When tetragonal PbBi2Ba (P4/mmm) is calculated with DFT-PBEsol, the volume is 32.3 Å³ per atom.
When orthorhombic AgMo (Pmma) is calculated with DFT-PBEsol (remark: without LO-TO splitting), the top optical phonon is 207 cm⁻¹.
When hexagonal Mn6PbCSn3 (P6_3/mmc) is calculated with DFT-PBE, the lattice constant a is 5.418 Å and the lattice constant c is 13.92 Å.
In the lab, InS (Pnnm) shows a volume of 23.29 Å³/atom (diffraction). We ran DFT-PBE on tetragonal InS (I4/mcm) and found that its volume is 26.5 Å³ per atom.
We ran rSCAN on tetragonal NiCoAl2 (P4/mmm) and found that its density of states within about 0.2 eV of the Fermi level is 0.329 states/eV per atom, its spin polarisation near the Fermi level is 26.49 % and its largest spin moment on one atom is 0.719 μB.
When WS2 (P63/mmc) is measured, the bulk modulus is 61 GPa. We ran DFT (LDA) on 1T-WS2 (P-3m1) and found that its bulk modulus is 68 GPa.
When AgPb3 (I4/mmm) (+1.5% biaxial strain in the (100) plane, other dimensions held) is calculated with EAM (force field), the energy relative to the unstrained cell is 3.990 meV/atom and the mean in-plane stress, positive in tension is 1.540 GPa.
We ran DFT (LDA) on rock-salt ScN (Fm-3m) and found that its density of states within about 0.2 eV of the Fermi level is 0.035 states/eV per atom, its shear modulus (Hill average) is 172.2 GPa, its Young's modulus (Hill average) is 410.0 GPa, its elastic constant C11 is 446.1 GPa, its elastic constant C12 is 108.0 GPa and its elastic constant C44 is 174.3 GPa.
We ran DFT-r2SCAN on orthorhombic Ni2BO3F (Pnma) and found that its largest spin moment on one atom is 1.710 μB.
We ran PET-MAD-S 1.6+D3(BJ) (machine-learned potential) on cubic PbSnBa2O6 (Fm-3m) (-1% (001) biaxial strain) (remark: without LO-TO splitting) and found that its top optical phonon is 748 cm⁻¹.
We ran DFT-PBEsol on a freestanding sheet of NbNaCl6 (in-plane strain: -1.5%, biaxial) and found that its lowest optical phonon at the zone centre (negative if imaginary) is 18.53 cm⁻¹.
We ran PBE+U on monoclinic NiCuBaF7 (C2) and found that its largest spin moment on one atom is 1.810 μB.
When orthorhombic Cu3InO2 (Cmme) is calculated with DFT-HSE06, the calculated band gap is 0.00 eV.
In experiments on unstrained In2Pt (Fm-3m), the volume is 21.48 Å³/atom (diffraction). When damiaoite (In2Pt) (+2% (001) biaxial strain) is calculated with DFT-PBEsol, the volume is 21.9 Å³ per atom.
We ran DFT-PBEsol on tetragonal WMoO6 (P4mm) and found that its lattice constant a is 5.304 Å, its lattice constant c is 3.964 Å, its density is 5.596 g/cm³ and its mean distance to the nearest neighbour is 1.817 Å.
In the lab, ZnF2 (P42/mnm) shows a = 4.703, c = 3.134 Å (296 K) and a density of 4.84 g/cm³ (tetragonal). When rutile ZnF2 (P42/mnm) is calculated with DFT-PBE, the lattice constant a is 4.801 Å, the lattice constant c is 3.175 Å, the density is 4.691 g/cm³ and the mean distance to the nearest neighbour is 2.067 Å.
We ran DFT-PBEsol on cubic perovskite CsCdF3 (Pm-3m) (-1% biaxial strain in the (001) plane) and found that its energy relative to the unstrained cell is 1.620 meV/atom and its mean in-plane stress, positive in tension is -1.330 GPa.
We ran DFT-PBEsol on monoclinic Sn2SeTe (Cm) and found that its shortest distance from Te to its first shell of neighbours is 3.067 Å and its longest distance from Te to its first shell of neighbours is 3.228 Å.
When Bi2ScAlO6 (P4/mmm) is calculated with mBJ, the mean electron mass is 0.23 electron masses.
When MnCoPd (P3m1) is calculated with DFT-PBEsol, the volume is 12.8 Å³ per atom.
When monoclinic AlGa2Sb3 (C2/m) (+1% (001) biaxial strain) is calculated with PET-OMat-S (machine-learned potential), the energy relative to the unstrained cell is 1.311 meV/atom and the mean in-plane stress, positive in tension is 0.872 GPa.
We ran PBE+D3(BJ) on trigonal Ge4S5Se3 (P3m1) (+2.4% [1-100]/[0001] shear strain) and found that its mean distance to the nearest neighbour is 2.466 Å, its shortest distance from Se to its first shell of neighbours is 2.526 Å and its longest distance from Se to its first shell of neighbours is 2.544 Å.
We ran DFT-r2SCAN on monoclinic TiHfGe2Si2 (C2) (under uniaxial strain of -1.6% in the [001] direction) and found that its volume is 15.7 Å³ per atom.
We ran MACE-MPA-0 (machine-learned potential) on hexagonal CdAu2Pt2Ge (P-6m2) and found that its bulk modulus is 135 GPa.
We ran DFT-PBEsol on tetragonal Ta3SbS10 (P4mm) and found that its density of states within about 0.4 eV of the Fermi level is 0.281 states/eV per atom.
When trigonal Sn3Cd3SSe5 (P3m1) is calculated with LAK, the mean electron mass is 0.82 electron masses.
We ran SevenNet-l3i5 (machine-learned potential) on cubic HfTiSr2O6 (Fm-3m) and found that its energy of formation is -3.25 eV per atom.
We ran PBE+U on β-VAgO3 (Cm) and found that its largest spin moment on one atom is 0.000 μB.
When trigonal HfSSe (P3m1) is calculated with PET-OMat-S+D3(BJ) (machine-learned potential), the bulk modulus is 41 GPa.
We ran DFT-PBE on AgPb2 (P6/mmm) and found that its density is 10.36 g/cm³, its mean distance to the nearest neighbour is 3.182 Å, its lattice constant a is 5.493 Å, its lattice constant c is 3.203 Å and its mean distance from the Pb site to its 11 nearest neighbours is 3.385 Å.
When monoclinic Pd2Co5 (C2/m) is calculated with EAM (force field), the bulk modulus is 182 GPa.
We ran DFT-PBEsol on orthorhombic HfGeSi (F222) and found that its volume is 16.5 Å³ per atom.